hexagonal CuS in P6₃/mmc by LDA -> lowest optical phonon at the zone centre (negative if imaginary) 98.37 cm⁻¹
cubic Au in Fm3̄m by EAM (force field) -> volume 17 Å³/atom [experiment: volume = 16.96 Å³/atom (diffraction)]
SnGe in F-43m by PBE -> volume 30 Å³/atom
NbGeSb in P4/nmm by r²SCAN -> resistivity times mean free path, ρλ (along c) 58.34 10⁻¹⁶ Ω m²
rocksalt LiI by GW (G0W0@PBE) -> calculated band gap 5.9 eV [experiment: band gap = 5.9 eV]
cubic ScPd₂Ga in Fm3̄m by LDA -> calculated band gap 0.0 eV
defect chalcopyrite HgGa₂S₄ by PBEsol -> volume 22 Å³/atom [experiment: volume = 22.21 Å³/atom (diffraction)]
WVGeSi3 in P4mm by PBEsol -> volume 13 Å³/atom
wurtzite ZnO in P6₃mc, [0001] axis strained uniaxially by -2% by PBEsol -> lattice constant a 3.260 Å, lattice constant c 5.121 Å, density 5.736 g/cm³, mean distance to the nearest neighbour 1.970 Å, shortest distance from Zn to its first shell of neighbours 1.970 Å, longest distance from Zn to its first shell of neighbours 1.978 Å [experiment: unstrained ZnO (P63mc): density = 5.606 g/cm³ (bulk); unstrained ZnO (wurtzite, P63mc): a = 3.249, c = 5.207 Å (300 K)]
AlIn3P4 in P-43m by PET-OMAD-S (machine-learned potential) -> formation energy -0.3 eV/atom
MoGeC2 in R3m by r²SCAN -> volume 12 Å³/atom
orthorhombic VTaN₂ in Imm2, at the lattice parameters of VWN₂ by PBEsol -> mean distance to the nearest neighbour 2.094 Å, mean distance from the Ta site to its 6 nearest neighbours 2.119 Å